Simulation summary

With DFT-LDA, we obtain for a two-dimensional crystal of tantalum(IV) sulfide (space group No. 166) (2 monolayers) a workfunction of 5.3 eV. In experiments on TaS2 (P63/mmc), the work function is 5.6 eV.

With DFT (PBEsol), we obtain for the Zr-Nb compound ZrNb (space group No. 11) a density of electronic states g(E) within roughly 0.2 eV on either side of the Fermi level of 1.454 states/eV per atom.

With DFT-LDA, we obtain for a two-dimensional crystal of Ga2TeSe (space group No. 156) (2 monolayers) (remark: doubtful) an IP of 5.0 eV.

Calculations on the (010) surface plane of Ta-W-Mo compound TaW2Mo (space group No. 35) (11.3 Å thin film) with DFT (PBE) (remark: doubtful: it includes the strain energy of another functional's geometry) yield a specific surface energy of 2.9 J/m2.

With PBE+D3(BJ), we obtain for the (0001) surface plane of β-silicon nitride (7.3 Å thin film) an IP of 5.8 eV.

Calculations on the Mn-Fe compound MnFe6 (space group No. 12) with SevenNet-0 (machine-learned potential) yield a formation enthalpy of 0.0 eV per atom.

Calculations on Bi2Sb2Se3Te3 (space group No. 6) with PBE+D3(BJ) yield a formation enthalpy of -0.2 eV per atom.

Calculations on an arsenic atom occupying a phosphorus lattice site (As_P) (next to 3 Ga and 6 Ta) in tantalum gallium phosphide (TaGaP) (space group No. 189) (16.7% As doping) with DFT (PBE) yield a density of electronic states g(E) within roughly 0.4 eV on either side of the Fermi level of 0.480 states/eV per atom.

Calculations on a sheet of r-BN (space group R3m) (1 layer) with rSCAN yield an electron affinity (EA) of 0.9 eV. In experiments on BN (cubic, F-43m), the electron affinity is -0.3 eV.

With vdW-DF, we obtain for L12 Fe3Ni a magnetic moment of 1.7 μB per atom.

With PBE+D3(BJ), we obtain for a neutral H interstitial in In3GaSe4 (space group P3m1) (32-atom cell) a largest atomic shift in the host crystal of 0.330 Å.

Calculations on Si substituting for C in Ti2CN (space group P4/mmm) (1 in 8) with DFT (PBEsol) yield a density of electronic states g(E) within roughly 0.4 eV on either side of the Fermi level of 0.331 states/eV per atom.

With DFT (PBE), we obtain for an arsenic atom occupying a silicon lattice site (As_Si) (site 1 of 2) in platinum palladium silicide (PtPdSi2) (space group No. 11) (at a (010) biaxial strain of -3% (ordered structure's axes), site fraction 1/16) (remark: doubtful: it includes the strain energy of another functional's geometry) a ΔE_sub of 1.0 eV.

With DFT (r2SCAN), we obtain for MoSi5C6 (space group No. 8) a length of lattice vector a of 10.42 Å, a unit cell dimension b of 3.064 Å and a c-axis length of 8.990 Å.

Calculations on an arsenic atom occupying a selenium lattice site (As_Se) in 2H-tungsten diselenide (site fraction 1/16) with PBE+D3(BJ) yield a length of lattice vector a of 3.286 Å, a c-axis length of 12.59 Å, an avg. dopant–NN distance (3 neighbors) of 2.529 Å and a relative variation of the volume per atom of -0.881 %.

Calculations on a neutral Sn vacancy in LiLaSnP2 (space group Pmmm) (30-atom cell, from the pure elements) with MACE-MPA-0 (machine-learned potential) yield an energy of formation of -0.4 eV.